crystal  space group  system  functional  remark  result  measured
Ge11Si  No. 156  -  HSE06  doubtful: the step to a band edge, which was taken from another method's bands, may not hold here  computed bandgap energy 0.19 eV  -
beta-cristobalite O2Si  No. 122  ε_biax = +1.5% in the (001) plane  non-SCC DFTB (tight binding)  -  average volume per atom 14.4 A^3/atom  unstrained O2Si (P3221): volume = 12.56 Å³/atom (diffraction)